According to revPBE, GdCd4O(BO3)3 (Cm) has a formation energy of -1.88 eV per atom.
According to PBEsol, Cr3Si-type V3Ge has a lattice constant a of 4.704 Å. In the lab, V3Ge (Pm-3n) shows a = 4.77 Å (powder).
At the PBEsol level, YRh2 (Fd-3m) shows a lattice constant a of 7.444 Å. Experiment gives YRh2 (Fd-3m) a = 7.459 Å (diffraction).
According to rVV10, Ni3Sn-type lanthanum trialuminide (P63/mmc) has a formation energy of -0.44 eV per atom. In the lab, LaAl3 (P63/mmc) shows a formation enthalpy of -176 kJ/mol (powder, direct calorimetry).
At the r²SCAN+D4 level, manganese germanium phosphide (I-42d) shows a calculated least direct gap of 1.37 eV.
According to revPBE+D3, Ag2Nb(S2)(P2S6) (Pnma) has a volume of 19.8 Å³ per atom. In experiments on it, the volume is 20.92 Å³/atom (diffraction).
According to PBE0, CuAu-type NbIr has a volume of 15.6 Å³ per atom. Experiment gives it a volume of 15.68 Å³/atom (diffraction).
According to HSEsol, dipotassium sulfide (Fm-3m) has a volume of 32.8 Å³ per atom. Experimentally, it has a volume of 33.65 Å³/atom (diffraction).
According to B3LYP, alpha-MoSi2 (I4/mmm) has an isotropic shear modulus of 178 GPa, an isotropic Young's modulus of 411 GPa, an isotropic Poisson's ratio of 0.155, an elastic constant C11 of 394 GPa, an elastic constant C12 of 98.5 GPa and an elastic constant C13 of 80.8 GPa. Measurements on MoSi2 (I4/mmm) find a shear modulus of 166.5 GPa (tetragonal, about 96% dense, 6.041 g/cc), a Young's modulus of 440 GPa (at room temperature), a Poisson's ratio of 0.17 (ceramic), a C11 of 417 GPa, a C12 of 104.2 GPa and a C13 of 87.5 GPa (C11b, single crystal, 0 K values).
According to BLYP, orthorhombic bismuth orthoniobate has a static dielectric constant of 42.2. In the lab, it shows a static permittivity of 41.5 (ceramic, microwave, with 0.4 wt% B2O3 sintering aid, sintered 960 C).
According to MS2, rock-salt ZrN (Fm-3m) has a bulk modulus of 266 GPa. When it is measured, the bulk modulus is 248 GPa.
At the r²SCANh level, PbCl2-type tin(II) chloride shows a lattice constant a of 8.081 Å, a lattice constant b of 4.279 Å and a lattice constant c of 9.746 Å. Experimentally, it has a = 7.793, b = 4.43, c = 9.207 Å (diffraction, on the paper's own axes).